Calculated properties

Crystal	Symmetry	Case	experiment	Theory	Result
B2 IrAl	Pm-3m	at 8 GPa	-	AM05	Fermi velocity averaged over the Fermi surface 4.158 10⁵ m/s; isotropically averaged Drude plasma energy 4.362 eV; product of resistivity and electron mean free path, averaged over directions 23.56 10⁻¹⁶ Ω m²
sulvanite-type TaCu3Te4	-	-	a = 5.928 Å (powder, X-ray diffraction)	PBEsol	lattice parameter a 5.863 angstrom; ρ 7.269 g/cc; avg. NN distance r_NN 2.587 angstrom
2H-SnS2	-	-3% biaxial strain in the (0001) plane	unstrained SnS2 (2H polytype, hexagonal layered, P-3m1): band gap 2.48 eV (single crystal, 0 K, FTIR optical absorption)	HSE06	calculated energy gap 2.04 eV
BaSi	Cmcm	-	volume 30.97 Å³/atom (diffraction)	SevenNet-0 (machine-learned potential)	average volume per atom 31.7 A^3/atom
ZrMo	Pm-3m	on the lattice of TiMo	-	PBEsol	density of electronic states g(E) within roughly 0.2 eV on either side of the Fermi level 1.218 states/eV per atom; Fermi velocity averaged over the Fermi surface 5.668 10⁵ m/s; isotropically averaged Drude plasma energy 9.880 eV; product of resistivity and electron mean free path, averaged over directions 3.742 10⁻¹⁶ Ω m²
cubic BAs	F-43m	+4.5% uniaxial strain along [111], other dimensions held	unstrained BAs (F-43m): smallest direct gap 4.12 eV (298 K, ellipsometry)	HSE06@PBE	calculated smallest direct gap 3.240 eV
GeSi3	P3m1	-	-	GW (G₀W₀@PBE)	calculated smallest direct gap 1.289 eV
CuAu-ordered Ga2PAs	P-4m2	+2.25% biaxial strain in the (001) plane	unstrained GaP0.5As0.5 (alloy, F-43m): band gap 2.05 eV	GW (G₀W₀@PBE)	calculated energy gap 1.49 eV
Be2TeS	P-4m2	-	-	PBE0@PBE	calculated energy gap 2.98 eV
Cu3Au-type InPt3	-	-	-	PBEsol	bulk modulus B_0 229 GPa
fluorite-type Ga2Pt	-	on the lattice of PtAl2	-	PBE	density of electronic states g(E) within roughly 0.2 eV on either side of the Fermi level 0.383 states/eV per atom; Fermi velocity averaged over the Fermi surface 10.52 10⁵ m/s
Al2PAs	P3m1	+2.4% biaxial strain in the (11-20) plane, other dimensions held	-	PET-OMat-S+D3(BJ) (machine-learned potential)	strain energy per atom 14.20 meV atom⁻¹; average in-plane stress (tensile positive) 4.231 GPa